Simulation summary

Crystal; Symmetry; System; experiment; Functional; Remark; Result
NiAuIn4 intermetallic; No. 123; -; -; LDA; -; DOS within ~0.4 eV of E_F 0.403 states/eV per atom
RuIr2NiAl4; P4mm; (110) surface, 6.3 Å film; -; MACE-MPA-0 (machine-learned potential); -; surface energy γ 2.0 J m⁻²
MnSeO4; No. 63; -; MnSeO4 (Pnma): volume 13.39 Å³/atom (diffraction); SevenNet-l3i5 (machine-learned potential); -; volume per atom 14 Å³/atom
Bi2Se2ClI; P3m1; Ge substituting for Bi (6-fold site), 1 in 8; -; r²SCAN+D3(BJ)-ATM; -; "calculated max. energy gap near E_F 0.568 eV; calculated electronic gap between occupied and empty levels 0.456 eV"
NbGe2; P6422; neutral Nb-on-Ge antisite, 27-atom cell; -; r2SCAN; -; DOS within ~0.4 eV of E_F 0.362 states/eV per atom
hexagonal Laves phase ReBe2; -; (10-10) facet, 11.3 Å thick layer; -; HSE06; doubtful: it includes the strain energy of another functional's geometry; surface energy γ 4.0 J m⁻²
ZrSiO4; I41/amd; Cd substituting for Zr, 1 in 6; undoped ZrSiO4 (I41/amd): band gap 7.1 eV (estimate from synchrotron-excited luminescence spectra); CAM-B3LYP; doubtful: the cell isn't fully relaxed; "calculated max. energy gap near E_F 5.547 eV; total magnetization of the cell 2 Bohr magnetons; highest spin magnetic moment among all atomic sites 0.380 Bohr magnetons"
ZnMg2S2Se; No. 36; gallium-for-zinc substitution (GaZn), site fraction 1/8; -; PBEsol; -; substitutional energy 1.4 eV
Nb2Hf4C3N3; No. 10; neutral native carbon interstitial (C(i)), 24-atom cell, chemical potentials of the pure elements; -; r2SCAN; -; defect formation energy 5.2 eV
pyrite-type SnO2; -; calcium-for-tin substitution (CaSn), site fraction 1/16; -; r2SCAN; -; "cell length a 5.131 Å; average distance from the impurity site to the 6 nearest atoms 2.266 Å; ΔV_atom/V_atom 1.793 %"
Y2IrNi; Fm-3m; neutral Y vacancy, 32-atom cell; -; PBEsol; -; DOS within ~0.4 eV of E_F 0.507 states/eV per atom
Mg2Ge3O8; No. 186; -; -; revTPSS; -; "calculated max. energy gap near E_F 3.042 eV; calculated electronic gap between occupied and empty levels 3.042 eV"